First-principles data

[PET-MAD-S 1.6 (machine-learned potential)] ordered GaTe0.5Se0.5 (Ima2): formation energy = -0.35 eV/atom
[r2SCAN-L] Al1 Cr1 Fe1 (I4mm) (remark: doubtful: it includes the strain energy of another functional's geometry): formation energy = -0.11 eV/atom
[hybrid DFT (HSE06)] Cd1 Cu7 (Fm-3m): formation energy = 0.03 eV/atom
[DFT (r2SCAN)] silver yttrium double molybdate (YAgMo2O8) (P-3m1): formation energy = -2.28 eV/atom
[RPA@PBEsol] Sn3Ni2 (P-3m1) (remark: doubtful: it includes the strain energy of another functional's geometry): formation energy = -0.08 eV/atom
[DFT-PBEsol] ordered Ba0.25Sr0.75O (Pm-3m): formation energy = -2.72 eV/atom
[DFT (r2SCAN)] Al1 Rh2 Ta1 (P4/mmm): formation energy = -0.86 eV/atom
[DFT (r2SCAN)] Al1 Mn1 Ni2 (P4/mmm): formation energy = -0.49 eV/atom; vs measured: Al1 Mn1 Ni2 (alloy, Pm-3m): formation enthalpy = -128 kJ/mol, or -0.3317 eV/atom (high-temperature direct reaction calorimetry)
[hybrid DFT (HSE06)] Ag1 Pt3 (Pmm2): formation energy = 0.03 eV/atom
[WC] Ba1 Li1 Lu1 Te3 (P21/m) (remark: doubtful: it includes the strain energy of another functional's geometry): formation energy = -1.46 eV/atom
[DFT-PBEsol] Au1 Ca1 In3 (I4mm): formation energy = -0.42 eV/atom
[SOGGA] Cu1 O3 Pr1 (R-3c): formation energy = -2.06 eV/atom
[PET-OMat-S (machine-learned potential)] Ni1 Sb4 Te7 (P-3m1) (remark: doubtful: it includes the strain energy of another functional's geometry): formation energy = -0.09 eV/atom
[PET-OMat-S (machine-learned potential)] Co1 In3 Ni2 (P-3m1): formation energy = -0.01 eV/atom
[DFT (r2SCAN)] cadmium germanium diarsenide (CdGeAs2) (Ama2): formation energy = -0.08 eV/atom; vs measured: CdGeAs2 (I-42d): formation enthalpy = -64.8 kJ/mol, or -0.168 eV/atom
[mBEEF] VCrN (P-31m) (remark: doubtful: it includes the strain energy of another functional's geometry): formation energy = -0.54 eV/atom
[MS-PBEl] LaFeSn2 (Cmcm) (remark: doubtful: it includes the strain energy of another functional's geometry): formation energy = -0.44 eV/atom
[DFT (r2SCAN)] Ag4 Au3 In2 (C2/m): formation energy = -0.13 eV/atom
[r2SCAN+D3(BJ)] Bi3SbSeTe5 (R3m): formation energy = -0.25 eV/atom
[OFR2] Sc2N (P63mc) (remark: doubtful: it includes the strain energy of another functional's geometry): formation energy = -1.42 eV/atom
[DFT (LDA)] Cr2 Fe1 Ni3 (P4/mmm): formation energy = 0.00 eV/atom
[GAM] TiTa2NiAl8 (Fmmm), Fmmm order with 80% unlike pairs (remark: doubtful: it includes the strain energy of another functional's geometry): formation energy = -0.26 eV/atom
[hybrid DFT (HSE06)] zinc titanium nitride (ZnTiN2) (P3m1) (remark: doubtful: it includes the strain energy of another functional's geometry): formation energy = -0.93 eV/atom
[DFT-PBEsol] As1 Ga2 P3 Sb2 (P3m1): formation energy = 0.02 eV/atom
[hybrid DFT (HSE06)] Cu3Rh2PtNi2 (Cm) (remark: doubtful: it includes the strain energy of another functional's geometry): formation energy = -0.08 eV/atom
[hybrid DFT (HSE06)] BaZrP2 (R-3m) (remark: doubtful: it includes the strain energy of another functional's geometry): formation energy = -1.31 eV/atom
[MACE-MPA-0 (machine-learned potential)] Nb1 W6 (C2/m): formation energy = -0.04 eV/atom
[DFT-PBEsol] TaCoRh6 (P4/mmm): formation energy = -0.25 eV/atom
[PBEsol+D3(BJ)] BaGaBO4 (Pnma) (remark: doubtful: it includes the strain energy of another functional's geometry): formation energy = -2.52 eV/atom
[vdW-DF-cx] Au1 Pd12 Sn3 (P4/mmm) (remark: doubtful: it includes the strain energy of another functional's geometry): formation energy = -0.37 eV/atom
[mBEEF] Au1 Mg4 Pt1 Rh2 (R-3m) (remark: doubtful: it includes the strain energy of another functional's geometry): formation energy = -0.76 eV/atom
[DFT (r2SCAN)] Ag5 Pd1 (Cmmm): formation energy = -0.05 eV/atom